Calculated properties

PET-OMAD-S (machine-learned potential) predicts that cubic zinc oxide (F-43m, no. 216) has an isotropic Poisson ratio (VRH) of 0.376, a polycrystalline P-wave velocity of 5.827 km s⁻¹, a v_t (polycrystal) of 2.597 km s⁻¹ and a Debye temperature from elastic constants of 383.3 K. Experimentally, ZnO (P63mc) has a Poisson's ratio of 0.345 (isotropic average of measured elastic constants), a longitudinal speed of sound of 6.4 km/s (300 K) and a transverse speed of sound of 2945 m/s (single crystal, thickness shear mode). Experimentally, ZnO (wurtzite, P63mc) has a Debye temperature of 416 K (extrapolated to 0 K).
DFT (PBE) gives cubic potassium (Im-3m, no. 229) an isotropic Poisson ratio (VRH) of 0.348. When it is measured, the Poisson's ratio is 0.352.
PET-OMAD-S (machine-learned potential) gives zinc-blende AlP (F-43m) an isotropic Poisson ratio (VRH) of 0.279, a polycrystalline P-wave velocity of 7.711 km s⁻¹, a v_t (polycrystal) of 4.267 km s⁻¹ and a Debye temperature from elastic constants of 517.4 K. Experiment gives it a Debye temperature of 687 K (300 K).
DFT (PBEsol) predicts that cubic zinc telluride (F-43m, no. 216) has an isotropic Poisson ratio (VRH) of 0.293, a polycrystalline P-wave velocity of 3.819 km s⁻¹, a v_t (polycrystal) of 2.066 km s⁻¹ and a Debye temperature from elastic constants of 226.2 K. Experimentally, it has a Poisson's ratio of 0.31, a longitudinal speed of sound of 3.8 km/s (298 K) and a Debye temperature of 223 K.
PW91 gives L12 scandium trialuminide (Pm-3m, no. 221) an isotropic Poisson ratio (VRH) of 0.192, a polycrystalline P-wave velocity of 7.576 km s⁻¹, a v_t (polycrystal) of 4.676 km s⁻¹ and a Debye temperature from elastic constants of 593.4 K. When it is measured, the Poisson's ratio is 0.22 (L1_2, 298 K).
DFT (PBEsol) predicts that B3 beryllium selenide (at 20 GPa) has an isotropic Poisson ratio (VRH) of 0.315, a polycrystalline P-wave velocity of 6.765 km s⁻¹, a v_t (polycrystal) of 3.517 km s⁻¹ and a Debye temperature from elastic constants of 484.7 K.
PET-OMAD-S (machine-learned potential) predicts that rock-salt NbC (Fm-3m) has an isotropic Poisson ratio (VRH) of 0.284, a polycrystalline P-wave velocity of 7.492 km s⁻¹, a v_t (polycrystal) of 4.118 km s⁻¹ and a Debye temperature from elastic constants of 613.9 K. Experiment gives it a Poisson's ratio of 0.21 (fcc) and a Debye temperature of 740 K (NaCl type, from elastic constants).
DFT (PBEsol) gives KH (Fm-3m) an isotropic Poisson ratio (VRH) of 0.202, a polycrystalline P-wave velocity of 4.457 km s⁻¹, a v_t (polycrystal) of 2.723 km s⁻¹ and a Debye temperature from elastic constants of 321.0 K.
DFT (PBEsol) predicts that antifluorite potassium selenide (Fm-3m, no. 225) has an isotropic Poisson ratio (VRH) of 0.290, a polycrystalline P-wave velocity of 3.530 km s⁻¹, a v_t (polycrystal) of 1.921 km s⁻¹ and a Debye temperature from elastic constants of 192.6 K.
DFT (PBEsol) predicts that B1 lanthanum phosphide has an isotropic Poisson ratio (VRH) of 0.252, a polycrystalline P-wave velocity of 5.148 km s⁻¹, a v_t (polycrystal) of 2.964 km s⁻¹ and a Debye temperature from elastic constants of 328.0 K.
DFT (PBEsol) gives cubic TiPtSi (F-43m, no. 216) an isotropic Poisson ratio (VRH) of 0.320, a polycrystalline P-wave velocity of 5.555 km s⁻¹, a v_t (polycrystal) of 2.859 km s⁻¹ and a Debye temperature from elastic constants of 373.7 K.
DFT (PBEsol) gives cubic Cs2LiBiCl6 (Fm-3m, no. 225) an isotropic Poisson ratio (VRH) of 0.281, a polycrystalline P-wave velocity of 3.075 km s⁻¹, a v_t (polycrystal) of 1.696 km s⁻¹ and a Debye temperature from elastic constants of 183.5 K.
DFT (PBEsol) predicts that vacancy-ordered double perovskite rubidium hexachloroplatinate (in the Cs2PtCl6 lattice) has an isotropic Poisson ratio (VRH) of 0.206, a polycrystalline P-wave velocity of 1.941 km s⁻¹, a v_t (polycrystal) of 1.181 km s⁻¹ and a Debye temperature from elastic constants of 125.8 K.
DFT (r2SCAN) predicts that orthorhombic W2AgPt (Pmm2, no. 25) has an isotropic Poisson ratio (VRH) of 0.351, a polycrystalline P-wave velocity of 4.599 km s⁻¹, a v_t (polycrystal) of 2.202 km s⁻¹ and a Debye temperature from elastic constants of 294.7 K.
DFT (r2SCAN) gives trigonal VNbC (P3m1, no. 156) an isotropic Poisson ratio (VRH) of 0.314, a polycrystalline P-wave velocity of 7.233 km s⁻¹, a v_t (polycrystal) of 3.766 km s⁻¹ and a Debye temperature from elastic constants of 540.6 K.
DFT (PBE) gives rock-salt rubidium chloride an isotropic Poisson ratio (VRH) of 0.271, a polycrystalline P-wave velocity of 3.024 km s⁻¹, a v_t (polycrystal) of 1.694 km s⁻¹ and a Debye temperature from elastic constants of 167.7 K. As measured, it has a Poisson's ratio of 0.29 (cubic, polycrystal, 293 K), a longitudinal speed of sound of 3.074 km/s (rock salt, 298 K, Hill average of single-crystal elastic constants, ultrasonic pulse), a transverse speed of sound of 1.66 km/s (at 298 K) and a Debye temperature of 166.6 K (rock salt, 300 K, from elastic constants, Hill average of single-crystal elastic constants, ultrasonic pulse).